Simulation summary

| Compound | Symmetry | Case | Functional | Remark | Result | measured |
|---|---|---|---|---|---|---|
| hexagonal ZnSe | - | - | Stillinger-Weber (force field) | - | elastic stiffness coefficient c44 25.08 GPa; Poisson's ratio (Hill) 0.311; vL (polycrystal) 4.333 km s⁻¹; transverse sound velocity vt of the polycrystalline aggregate 2.268 km s⁻¹; Debye temperature from elastic wave velocities 266.5 K | ZnSe (F-43m): longitudinal speed of sound 4.58 km/s, transverse speed of sound 2.46 km/s, Debye temperature 289 K (calorimetric, low-temperature heat capacity); ZnSe (zinc blende, F-43m): Poisson's ratio 0.28 |
| CdTiBi2 | R3m | - | GGA-PBEsol | - | enthalpy of formation 0.21 eV per atom | - |
| ordered Sn0.5Ge0.25Si0.25O2 | I-4 | - | rigid-ion Morse (force field) | without LO-TO splitting | highest Γ-point phonon frequency 884 cm-1 | - |
| AgGeF6 | P-1 | - | PBE+D3(BJ) | doubtful: it includes the strain energy of another functional's geometry | enthalpy of formation -1.88 eV per atom | - |
| ordered Hf0.5Ti0.5N | P4/mmm | ε = +1.6% along [110], all other strain components zero | PET-OMat-S (machine-learned potential) | without LO-TO splitting | highest Γ-point phonon frequency 537 cm-1 | - |
| Ru2CoNiSi8 | R3m | - | GGA-PBE | - | cell parameter a 3.831 Å; lattice constant c 39.91 Å; density 5.346 g/cm^3; mean distance to the closest neighbouring atom 2.367 Å | - |
| ordered Cd0.2Hg0.2Zn0.6Te | Cm | Cm site ordering, fraction of unlike pairs = 33% | GGA-PBEsol | - | cell parameter a 22.85 Å; unit cell dimension b 4.393 Å; lattice constant c 6.248 Å; density 6.316 g/cm^3; mean distance to the closest neighbouring atom 2.660 Å | - |
| CoMnP | P-62m | initialized in the P-62m phase | GGA-PBE | - | net magnetic moment μ 0.96 μ_B/atom | CoMnP (Pnma): saturation moment per atom 1 μB (approximate) |
| Zr3VO8 | Pm-3m | under 2 GPa pressure | DFT-LDA | - | near-Fermi-level density of states (DOS, window half-width ≈ 0.4 eV) 0.213 states/eV per atom; spin polarization near EF 99.45 %; largest atomic spin magnetic moment 1.022 Bohr magnetons | - |
| Nb2CN | P3m1 | -3% uniaxial strain along [1-100], other dimensions held | GGA-PBE | doubtful | average band velocity magnitude at EF 3.407 10⁵ m/s | - |
| cubic Rb2SnBr6 | - | - | GGA-PBEsol | - | Poisson's ratio (Hill) 0.281; vL (polycrystal) 2.254 km s⁻¹; transverse sound velocity vt of the polycrystalline aggregate 1.244 km s⁻¹; Debye temperature from elastic wave velocities 128.3 K | - |
| ordered Si0.25Ge0.75 | P-4m2 | under biaxial strain of +1.2% in the (001) plane | SevenNet-l3i5 (machine-learned potential) | without LO-TO splitting | highest Γ-point phonon frequency 331 cm-1 | - |
| MoS2 | - | atomically thin sheet, uniaxial Δa/a0 = +2%, with a the shortest lattice vector | GFN1-xTB (tight binding) | - | lowest zone-center optical phonon frequency (negative if imaginary) 235.4 cm-1 | - |
| Pb3CdSSe3 | R3m | under biaxial strain of +1% in the (0001) plane | GGA-PBEsol | - | calculated bandgap energy 0.32 eV | - |
| TaS2 | - | atomically thin sheet, biaxial strain ε∥ = +1.5% | MS2 | - | workfunction 6.08 eV | - |
| SrAl2TiO6 | R32 | - | GGA-PBEsol | - | enthalpy of formation -2.91 eV per atom | - |
| Sr2CaMoO6 | Fm-3m | at 8 GPa | GGA-PBE | - | me* 0.81 m0 | - |
| B2NP | Cm | +2.4% uniaxial strain along [001] | PBE+D3 | - | V/N 9.9 Å³/atom | - |
| GdV2Ge2 | I4/mmm | - | GGA-PBE | - | enthalpy of formation -0.53 eV per atom | - |
| HfZr2NbS8 | Pmm2 | - | GGA-PBE | - | near-Fermi-level density of states (DOS, window half-width ≈ 0.4 eV) 0.218 states/eV per atom | - |
| Sr2SnTiO6 | P4/mmm | - | revTPSS | - | calculated bandgap energy 1.97 eV | - |
| Hf2ZrGeO8 | Pmm2 | - | MACE-MPA-0 (machine-learned potential) | - | enthalpy of formation -3.07 eV per atom | - |
| rock-salt SnTe | - | under biaxial strain of +2% in the (110) plane | PET-MAD-S 1.6 (machine-learned potential) | - | V/N 33.4 Å³/atom | unstrained SnTe (Fm-3m): volume 31.55 Å³/atom (diffraction) |
| B2 AuCd | Pm-3m | +2.4% biaxial strain in the (001) plane | revPBE | - | lowest zone-center optical phonon frequency (negative if imaginary) 108.8 cm-1 | - |
| ordered Ge0.5Si0.5O2 | P21 | under biaxial strain of -0.8% in the (001) plane | revPBE+D3(BJ) | - | me* 0.64 m0 | - |
| TiMoSi2 | Pmc21 | - | PET-MAD-S 1.6 (machine-learned potential) | without LO-TO splitting | highest Γ-point phonon frequency 463 cm-1 | - |
| Nb3V3S8 | Pm | - | GGA-PBEsol | - | enthalpy of formation -1.19 eV per atom | - |
| ordered ZnSe0.5Te0.5 | R3m | under biaxial strain of +2.4% in the (0001) plane | Stillinger-Weber (force field) | - | V/N 26.3 Å³/atom | - |
| TiCuAl | I4mm | constrained to the NiCuAl lattice | RPBE | - | near-Fermi-level density of states (DOS, window half-width ≈ 0.2 eV) 0.697 states/eV per atom; average band velocity magnitude at EF 2.858 10⁵ m/s | - |
| KLi6BiO6 | R-3m | uniaxially strained by +0.5% along [1-100] | GLLB-SC | - | me* 0.67 m0 | - |
| GeSi2 | Imm2 | under 0.5 GPa pressure | DFT-LDA | - | lowest zone-center optical phonon frequency (negative if imaginary) 103.5 cm-1 | - |
| α-MnSO4 | - | - | PBE+U | - | enthalpy of formation -2.04 eV per atom | formation enthalpy -254.6 kcal/mol (298 K, evaluated from literature data) |